Calculations on the (11-20) surface of BaCo2F6 [P-31m] (5.3 Å film) with HSE06 yield a CBM depth below vacuum of 2.2 eV.

Calculations on the Be₂ZnTe₃(010) surface [Cc] (6.1 Å thick film) with HSE06 yield a CBM depth below vacuum of 3.6 eV.

Calculations on the LiTl₂TiCl₆(10-10) surface [R-3] (4.0 Å thick film) with r2SCAN yield a CBM depth below vacuum of 3.7 eV.

With N12, we obtain for the cadmium monoxide(111) surface [Pm-3n] (3.6 Å thick film) a CBM depth below vacuum of 4.0 eV.

With HSE06, we obtain for the NaTaN₂(110) surface [I-42d] (15.0 Å thick film) a CBM depth below vacuum of 2.5 eV.

Calculations on the ordered Sn₀.₅Ge₀.₂₅Si₀.₂₅(001) surface [P2₁/m] (7.0 Å film with H-terminated surfaces) with PBEsol yield a CBM depth below vacuum of 4.0 eV.

Calculations on the CsRhSe₂(11-20) surface [R3m] (7.8 Å thick film) with LDA yield a CBM depth below vacuum of 2.8 eV.

Calculations on the Sr₂Sn(001) surface [Pnma] (5.0 Å thick film) with r2SCAN yield a CBM depth below vacuum of 1.8 eV.

With MS-PBEl, we obtain for a sheet of W2SnS5Te [Cm] (2 layers) (remark: doubtful) a CBM depth below vacuum of 5.3 eV.

Calculations on the (0001) surface of Ho2O3 [P-3m1] (11.5 Å film) with PBEsol (remark: not the ground state; doubtful: the run may have ended in a false, metastable or unconverged electronic or spin state) yield a CBM depth below vacuum of 4.7 eV.

With rev-vdW-DF2, we obtain for a nanosheet of germanium(II) sulfide [P6₃mc] (2L) (remark: doubtful) a CBM depth below vacuum of 5.1 eV. As measured, GeS (Pnma) has an electron affinity of 4.11 eV (photoemission ionisation energy minus band gap).

Calculations on a nanosheet of ZrTi₂Sn₂Se₁₀ [C2/m] (1L) with r2SCAN+D3(BJ) yield a CBM depth below vacuum of 5.4 eV.

With HSE06, we obtain for the FrLiMgTe₂(100) surface [I-4m2] (11.5 Å thick film) (remark: doubtful: the cells may differ in a second way, such as a distortion that only some of them made, so their differences needn't come from the stated change) a CBM depth below vacuum of 2.7 eV.

Calculations on a neutral Se-on-S antisite defect (SeS) (next to 2 Hf and 1 Ti) in a sheet of Hf₂TiS₄Se₂ (periodic cell with 27 atoms) with TPSS yield a CBM depth below vacuum of 5.4 eV.

Calculations on a (100)-oriented film of CaMgSb₂ (film thickness ca. 9 Å, Miller indices {100} referred to the underlying tetragonal lattice) with LDA yield a CBM depth below vacuum of 3.8 eV.

With r2SCAN, we obtain for the ScIn₃S₆(010) surface [P2₁/m] (3.8 Å thick film) a CBM depth below vacuum of 4.7 eV.